DFT results

compound; symmetry; case; functional; remark; result; lab value
In2Ga2STe3; P3m1, #156; (0001) biaxial strain, ε∥ = +3%, ε⊥ = 0; HSE06+D3(BJ); -; "calculated direct band gap 0.619 eV; strain-induced change in total energy 14.67 meV atom⁻¹; avg. in-plane stress (+ = tension) 2.651 GPa"; -
AgCuHgSiSe4; I-4, #82; -; hybrid DFT (HSE06); doubtful: it includes the strain energy of another functional's geometry; formation energy per atom -0.4 eV atom⁻¹; -
CdNiC2O6; R-3, #148; -; SevenNet-0 (machine-learned potential); -; incompressibility 100 GPa; -
ZnSc2GeO6; P-3m1, #164; -; r2SCAN+D3(BJ)-ATM; -; volume 12 A^3/atom; -
SiZrCN; R3m, #160; in the unit cell of AlZrCN; r2SCAN+rVV10; -; "electronic density of states near the Fermi level (within about 0.2 eV) 0.318 states/eV per atom; average vF 5.371 10⁵ m/s"; -
CuHg2BSe4; I-4, #82; -; MACE-MPA-0 (machine-learned potential); -; "G_VRH 18.29 GPa; Hill-averaged Young's modulus 49.54 GPa; elastic stiffness constant C11 76.52 GPa; elastic stiffness constant C12 50.08 GPa; elastic stiffness constant C13 48.81 GPa; elastic stiffness constant C33 63.77 GPa"; -
MgPb4SSe4; R3m, #160; -; DFT (PBEsol); doubtful; "average high-frequency dielectric constant 8.002; long-wavelength index of refraction (isotropic average) 2.829"; -
TlGaSSe; P6_3mc, #186; (0001)-plane biaxial strain: +2.4%; r2SCAN+D3(BJ); without LO-TO splitting; highest-frequency Γ mode without LO–TO splitting 274 cm-1; -
Mg3Zn2Te5 (magnesium zinc telluride); I-4m2, #119; +0.75% [001] uniaxial strain; DFT (r2SCAN); -; "lattice parameter a 4.448 Å; lattice parameter c 32.08 Å; crystal density 4.405 g cm⁻³; mean NN distance 2.721 Å; shortest Te nearest-neighbour distance 2.677 Å; longest Te–neighbour distance in the first coordination sphere 2.787 Å"; -
RbCsMgBr4 (rubidium cesium magnesium bromide); I4mm, #107; -; DD-r2SCANH; -; calculated Eg 6.8 eV; -
Pd-Au-Sn compound PdAuSn; F-43m, #216; -; SevenNet-0 (machine-learned potential); without LO-TO splitting; highest-frequency Γ mode without LO–TO splitting 140 cm-1; -
NaLiCdI4 (sodium lithium cadmium iodide); P2/m, #10; -; DFT (LDA); doubtful: it includes the strain energy of another functional's geometry; excess enthalpy over a mechanical mixture of Cmmm Na2CdI4 and Cmmm Li2CdI4 -1.333 meV atom⁻¹; -
CaPd2AsP3; Imm2, #44; (001)-plane biaxial strain: +1.2%; PET-OMat-S (machine-learned potential); -; "strain-induced change in total energy 2.576 meV atom⁻¹; avg. in-plane stress (+ = tension) 1.657 GPa"; -
AlAs (aluminum arsenide); P4_2/mnm, #136; -; DFT (LDA); -; volume 23 A^3/atom; AlAs (F-43m): volume 22.67 Å³/atom (diffraction)
Y3LiCu2; P4/mmm; -; PET-MAD-S 1.6 (machine-learned potential); -; incompressibility 48 GPa; -
zinc-blende ZnSe; F-43m, #216; -1.5% [111] uniaxial strain; Stillinger-Weber (force field); -; volume 23 A^3/atom; unstrained ZnSe (F-43m): volume 22.55 Å³/atom (diffraction)